DFT results

Ti-W-Al compound Ti₂WAl₃ in P2/m by AM05 -> volume 15.3 Å3/atom
Al₃N₂P in P3m1 by r²SCAN -> volume 13.3 Å3/atom
SrGa₂Se₂Te₂ in Cccm by GGA-PBEsol -> volume 29.3 Å3/atom
As₂CuO₄ in P4/ncc by HISS (remark: not the ground state) -> volume 13.1 Å3/atom [measured: As2CuO4 (P42/mbc): volume = 14.65 Å³/atom (diffraction)]
V-Ni compound V₅Ni in Cmmm, at 4.5 GPa by r²SCAN -> volume 12.4 Å3/atom
Ag-Pt-Pd compound Ag₂PtPd in P4/mmm by GGA-PBEsol -> volume 15.6 Å3/atom
Nb-Pt compound NbPt in Amm2 by r²SCAN+SOC -> volume 16.6 Å3/atom
copper oxide Cu₃O in P3̄1m by r²SCAN+SOC -> volume 10.7 Å3/atom
LaPt3 in Pm-3m by GGA-PBEsol -> volume 18.1 Å3/atom [measured: volume = 16.91 Å³/atom (diffraction)]
V-Cr-Pt compound VCrPt₄ in Pmmm, -1.5% uniaxial strain along [010] by SevenNet-l3i5 (machine-learned potential) -> volume 14.5 Å3/atom
AgO₂F₆ in P1̄, at 1 GPa by vdW-DF-C09 -> volume 11.3 Å3/atom
Ba₂Sb₂O₅ in P2₁/c by MACE-MPA-0+D3(BJ) (machine-learned potential) -> volume 17.9 Å3/atom
MnRh2Al in Fm-3m by vdW-DF2 -> volume 14.6 Å3/atom
Ca-Au-In compound Ca₃AuIn₂ in P4/mmm by GGA-PBEsol -> volume 25.7 Å3/atom
tin silicide Sn₃Si₇ in I4̄m2, -0.5% biaxial strain in the (001) plane by r²SCAN+rVV10 -> volume 23.7 Å3/atom
Na₃Sr₃AsSb₂ in P6̄2m, at 4.5 GPa by WC -> volume 26.7 Å3/atom